{"formula": "orthorhombic V3CP", "sg": "Cmcm, No. 63", "case": "(001) biaxial strain, ε = -1%", "xc": "PET-OMat-S (machine-learned potential)", "volume [Å³ per atom]": 11.2}
{"formula": "r-TiAl2", "case": "(001) biaxial strain, ε = -0.75%", "xc": "DFT (PBEsol)", "density of states within about 0.4 eV of the Fermi level [states/eV per atom]": 0.456, "energy relative to the unstrained cell [meV/atom]": 1.506, "mean in-plane stress, positive in tension [GPa]": -1.894}
{"formula": "rhombohedral KErO2", "sg": "R-3m, No. 166", "case": "[0001] axis strained uniaxially by +0.8%", "xc": "DFT (PBEsol)", "remark": "doubtful: the cells may be in different spin or electronic states, so their differences needn't come from the stated change", "volume [Å³ per atom]": 15.7, "experiment": "unstrained KErO2 (R-3m): volume 15.78 Å³/atom (diffraction)"}
{"formula": "Li3VO4", "sg": "P2/c", "xc": "GLLB-SC", "mean electron effective mass [electron masses]": 4.23}
{"formula": "rhombohedral AsSb2Se4", "sg": "R-3m, No. 166", "case": "in the unit cell of AsSb2Te4", "xc": "r2SCAN+SOC", "remark": "doubtful: a control may not isolate what it is meant to, or may not be quite as described", "density of states within about 0.2 eV of the Fermi level [states/eV per atom]": 0.328}
{"formula": "tetragonal LaCoSb", "sg": "I41md, No. 109", "xc": "r2SCAN meta-GGA", "elastic constant C33 [GPa]": 134.9, "elastic constant C44 [GPa]": 9.22, "Poisson's ratio (Hill average)": 0.401, "longitudinal speed of sound in a polycrystal [km/s]": 3.951, "transverse speed of sound in a polycrystal [km/s]": 1.605, "elastic Debye temperature [K]": 188.3}
{"formula": "Bi2HfN2S2", "sg": "I4/mmm", "xc": "DFT (PBEsol)", "density [g/cm³]": 8.950, "mean distance to the nearest neighbour [Å]": 2.405, "lattice constant a [Å]": 4.178, "lattice constant c [Å]": 14.64, "mean distance from the Bi site to its 14 nearest neighbours [Å]": 3.086}
{"formula": "monoclinic Ti8C2N3", "sg": "C2/m, No. 12", "case": "(001) biaxial strain, ε = -0.75%", "xc": "PET-OMat-S (machine-learned potential)", "volume [Å³ per atom]": 11.9}
{"formula": "BaFe4O7", "sg": "P63/m", "case": "+1.5% uniaxial strain along [1-100]", "xc": "HSE06 hybrid DFT", "remark": "not the ground state", "largest spin moment on one atom [μB]": 4.208, "energy relative to the unstrained cell [meV/atom]": 1.344, "uniaxial stress, positive in tension [GPa]": 2.108}
{"formula": "cubic titanium(IV) carbide", "xc": "HSE06 hybrid DFT", "theoretical band gap [eV]": 0.00}
{"formula": "monoclinic Ca2IrInO6", "sg": "C2/m, No. 12", "xc": "vdW-DF-C09", "net magnetic moment [μB per atom]": 0.19}
{"formula": "tetragonal magnesium titanium trioxide", "sg": "P4mm, No. 99", "xc": "rev-vdW-DF2", "volume [Å³ per atom]": 12.5, "experiment": "MgTiO3 (R-3): volume 10.26 Å³/atom (diffraction)"}
{"formula": "tetragonal CaAuAg3", "sg": "I4mm, No. 107", "xc": "SOGGA", "density of states within about 0.2 eV of the Fermi level [states/eV per atom]": 0.387}
{"formula": "cubic AgTlVF6", "sg": "F-43m, No. 216", "xc": "r2SCAN meta-GGA", "formation energy [eV per atom]": -2.46}
{"formula": "ZnHg2SSe2", "sg": "P3m1", "case": "at 6 GPa", "xc": "MS-B86bl", "volume [Å³ per atom]": 19.7}
{"formula": "tetragonal Pt5Ni4Co", "sg": "P4/mmm, No. 123", "xc": "BEEF-vdW", "density of states within about 0.2 eV of the Fermi level [states/eV per atom]": 1.296, "spin polarisation near the Fermi level [%]": -52.50, "largest spin moment on one atom [μB]": 1.887}
{"formula": "tetragonal RuFe2ZnC", "sg": "P4/mmm, No. 123", "case": "[001] axis strained uniaxially by +3.6%", "xc": "DFT (PBEsol)", "lattice constant a [Å]": 3.739, "lattice constant c [Å]": 4.110, "density [g/cm³]": 8.385, "mean distance to the nearest neighbour [Å]": 2.062, "shortest distance from C to its first shell of neighbours [Å]": 1.870, "longest distance from C to its first shell of neighbours [Å]": 2.055}
{"formula": "monoclinic NaLa2TlSe3S", "sg": "C2/m, No. 12", "case": "C2/m ordered phase, 50% dissimilar pairs", "xc": "PET-MAD-S 1.6 (machine-learned potential)", "formation energy [eV per atom]": -1.87}
{"formula": "orthorhombic Nb3B4", "sg": "Immm, No. 71", "xc": "optPBE-vdW", "theoretical band gap [eV]": 0.00, "experiment": "band gap 0 eV (metallic, no gap)"}
{"formula": "Co3Ni4", "sg": "I4/mmm", "xc": "PET-OMat-S (machine-learned potential)", "shear modulus (Hill average) [GPa]": 97.40, "Young's modulus (Hill average) [GPa]": 248.9, "elastic constant C11 [GPa]": 352.2, "elastic constant C12 [GPa]": 66.02, "elastic constant C13 [GPa]": 144.8, "elastic constant C33 [GPa]": 264.0}
{"formula": "cubic La2Zr2S7", "sg": "Fd-3m, No. 227", "xc": "HSE06 hybrid DFT", "formation energy [eV per atom]": -1.98}
{"formula": "orthorhombic Ag4Co", "sg": "Ibam, No. 72", "case": "[100] axis strained uniaxially by +0.75%", "xc": "PET-OMat-S (machine-learned potential)", "energy relative to the unstrained cell [meV/atom]": 0.131, "uniaxial stress, positive in tension [GPa]": 0.337}
{"formula": "orthorhombic Nb3InN", "sg": "Cmcm, No. 63", "xc": "r2SCAN meta-GGA", "bulk modulus [GPa]": 173}
{"formula": "cubic HfPdCuIn", "sg": "F-43m, No. 216", "xc": "MS-PBEl", "density of states within about 0.2 eV of the Fermi level [states/eV per atom]": 0.375, "mean Fermi velocity [10⁵ m/s]": 5.317}
{"formula": "tetragonal Pr2Ti2O5S2", "sg": "I4/mmm, No. 139", "xc": "MACE-MPA-0 (machine-learned potential)", "volume [Å³ per atom]": 16.2}
{"formula": "orthorhombic MnFe8Pt3", "sg": "Pmmm, No. 47", "xc": "r2SCAN meta-GGA", "remark": "not the ground state; doubtful: it relaxed to a cell whose proportions differ from the given one's by over 8%", "formation energy [eV per atom]": -0.20}
{"formula": "rhombohedral CsInBr3", "sg": "R-3, No. 148", "xc": "TASK", "hole mass (harmonic mean over directions) [m_e]": 0.592}
{"formula": "tetragonal BeCdSi2As4", "sg": "I-4, No. 82", "xc": "r2SCAN meta-GGA", "elastic constant C13 [GPa]": 54.87, "elastic constant C33 [GPa]": 118.5, "elastic constant C44 [GPa]": 59.09, "Poisson's ratio (Hill average)": 0.246, "longitudinal speed of sound in a polycrystal [km/s]": 5.442, "transverse speed of sound in a polycrystal [km/s]": 3.159}
{"formula": "γ-magnesium dihydride", "case": "[010] axis strained uniaxially by -0.8%", "xc": "PBE0", "theoretical smallest direct gap [eV]": 5.543}
{"formula": "monoclinic In3Ga2AlP6", "sg": "Pm, No. 6", "case": "[010], [100] shear strain component = +2.25%", "xc": "r2SCAN meta-GGA", "theoretical smallest direct gap [eV]": 1.544}
{"formula": "orthorhombic RbMnGeO4", "sg": "Pna21, No. 33", "xc": "PBE+U", "largest spin moment on one atom [μB]": 3.870}
{"formula": "FeCd2SeTe2", "sg": "C2/m", "xc": "PBEsol+DMFT", "largest lasting moment of a d shell in the paramagnet [μB]": 2.526, "largest instantaneous moment of a d shell [μB]": 2.669}